First-principles data

Crystal; Space group; System; lab value; Method; Remark; Result
γ-magnesium hydride; #60; Pbcn starting configuration; MgH2 (P42/mnm): volume 10.27 Å³/atom (diffraction); PET-OMAD-S (machine-learned potential); -; volume 10 Å³ per atom
SeO3; P6322; -; -; HSE06; -; computed smallest direct gap 0.326 eV
ScAgOSe; #129; -; -; MACE-MPA-0 (machine-learned potential); -; lowest optical phonon at the zone centre (negative if imaginary) -38.56 cm⁻¹
ordered Al₀.₅In₀.₅SiS₃; #8; uniaxial strain ε = +1.2% along [100]; -; rVV10; -; lowest optical phonon at the zone centre (negative if imaginary) 58.09 cm⁻¹
SnPbGe₃Si₃; #6; -; -; PBEsol; -; energy of formation 0.2 eV per atom
WAl; #2; -; -; r2SCAN; -; "density of states within about 0.4 eV of the Fermi level 0.459 states/eV per atom; Drude plasma energy (mean over directions) 6.799 eV; resistivity times mean free path, ρλ (mean over directions) 8.714 10⁻¹⁶ Ω m²"
stannite Cu₂CdSiTe₄; #121; +0.5% (001) biaxial strain; -; evGW@r²SCAN; -; computed band gap 1.2 eV
W₄VRu; #123; -; -; SevenNet-0 (machine-learned potential); -; lowest optical phonon at the zone centre (negative if imaginary) 62.29 cm⁻¹
NaLaLiInCl6; R3; -; -; rev-vdW-DF2; -; volume 28 Å³ per atom
MnFe₂ZnN; #123; -1% (110) biaxial strain; -; HSE06; -; net moment 1.7 μB per atom
Zn2TeS; P1; -; -; PET-OMat-S+D3(BJ) (machine-learned potential); -; "highest zone-centre vibration of the computed cell 325.1 cm⁻¹; energy of mixing from ZnTe and ZnS in the R-3m structure 17.44 meV/atom"
InGaAl2N4; I-4; +3% biaxial strain in the (001) plane, other dimensions held; -; HSE06; -; computed band gap 2.9 eV
Y₂NiGa; #123; -; -; MACE-MPA-0 (machine-learned potential); -; volume 21 Å³ per atom
scheelite-type hafnium germanate; -; +2.4% (001) biaxial strain; -; r2SCAN; -; "energy relative to the unstrained cell 17.82 meV/atom; mean in-plane stress, positive in tension 11.14 GPa"
ordered Mg₀.₇₅Zn₀.₂₅O; #187; uniaxial strain ε = +2% along [112̄0]; -; HSE06; -; computed band gap 4.1 eV
B₃GaSb₄; #156; -; -; SevenNet-0 (machine-learned potential); -; volume 20 Å³ per atom
La2CuAuZn4Sn2; Amm2; -; -; PBEsol; -; bulk modulus 82 GPa
Zn₅NiO₆; #12; -; -; HSE06; -; computed band gap 2.7 eV
CdZn₂STe₂; #21; -; -; SOGGA; -; energy of formation -0.3 eV per atom
BeAg₂Br₄; #121; -; -; SCAN+rVV10; -; volume 28 Å³ per atom
SrMgAu2Si2; P-3m1; -; -; r²SCAN+SOC; -; density of states within about 0.2 eV of the Fermi level 0.338 states/eV per atom
titanium(IV) nitride; #62; -; -; r²SCAN+SOC; -; volume 10 Å³ per atom
Te₂PtS₆; #12; -; -; r²SCAN+D3(BJ); -; volume 24 Å³ per atom
SnAs₂O₆F₂; #164; -; -; rVV10; without LO-TO splitting; top optical phonon 937 cm⁻¹
Hf₃ON; #160; -; -; r2SCAN; -; "density of states within about 0.2 eV of the Fermi level 0.350 states/eV per atom; Drude plasma energy (mean over directions) 4.877 eV; Drude plasma energy (in the basal plane) 3.973 eV; Drude plasma energy (along c) 6.309 eV; resistivity times mean free path, ρλ (mean over directions) 13.35 10⁻¹⁶ Ω m²; resistivity times mean free path, ρλ (in the basal plane) 19.08 10⁻¹⁶ Ω m²"
AgNaSn2I6; R3; -; -; WC; -; bulk modulus 23 GPa
RhPt4Au4; I4/mmm; -; -; r2SCAN; -; "density of states within about 0.4 eV of the Fermi level 1.073 states/eV per atom; highest zone-centre vibration of the computed cell 173.7 cm⁻¹; energy of mixing from Pt5Au4 and Rh5Au4 in the I4/mmm structure 2.642 meV/atom"
Na₃Cu₂AuC₆; #12; -; -; SOGGA11; doubtful; hole mass (harmonic mean over directions) 2.891 m_e
CaRhAlSi₂; #119; -; -; MACE-MPA-0 (machine-learned potential); -; lowest optical phonon at the zone centre (negative if imaginary) 104.2 cm⁻¹
Ti₃W₂Zn; #65; -; -; HSE06; -; density of states within about 0.2 eV of the Fermi level 0.668 states/eV per atom
BeHg₄S₅; #82; -; -; PBEsol; -; lowest optical phonon at the zone centre (negative if imaginary) 30.88 cm⁻¹
GeBiTe₃; #148; -; -; rMGGAC; -; computed smallest direct gap 1.184 eV